{"formula": "WNiP2", "sg": "Pmn21", "xc": "r2SCAN meta-GGA", "bulk modulus B_0 [GPa]": 163}
{"formula": "Sr21Eu2O24", "sg": "P2/m", "xc": "r2SCAN meta-GGA", "mean atomic volume [Å^3/atom]": 17.3}
{"formula": "Fe2NiAl3", "sg": "P2/m", "xc": "r2SCAN meta-GGA", "shear modulus μ [GPa]": 79, "Young's modulus E [GPa]": 198}
{"formula": "Si2P2H7", "sg": "P-1", "xc": "r2SCAN meta-GGA", "magnetization M [μB per atom]": 0.00}
{"formula": "Cs2Cu2TiGeO6", "sg": "P21/m", "xc": "r²SCAN+rVV10", "magnetization M [μB per atom]": 0.00}
{"formula": "half-Heusler ScNiSb", "experiment": "band gap = 0.38 eV (Arrhenius fit of resistivity)", "xc": "HSE06 hybrid DFT", "calculated electronic band gap [eV]": 0.39}
{"formula": "Cd₃SiO₄F₂", "sg": "P2₁/m", "xc": "HSE06 hybrid DFT", "calculated lowest direct bandgap [eV]": 3.04, "calculated E_gap with SO coupling [eV]": 3.01, "ρ [g/cm^3]": 5.72, "decomposition energy (negative if stable) [meV per atom]": 124}
{"formula": "D023 titanium trialuminide", "sg": "I4/mmm", "experiment": "TiAl3 (γ, I4/mmm): formation enthalpy = -142.3 kJ/mol", "xc": "r2SCAN meta-GGA", "ΔH_f [eV per atom]": -0.44}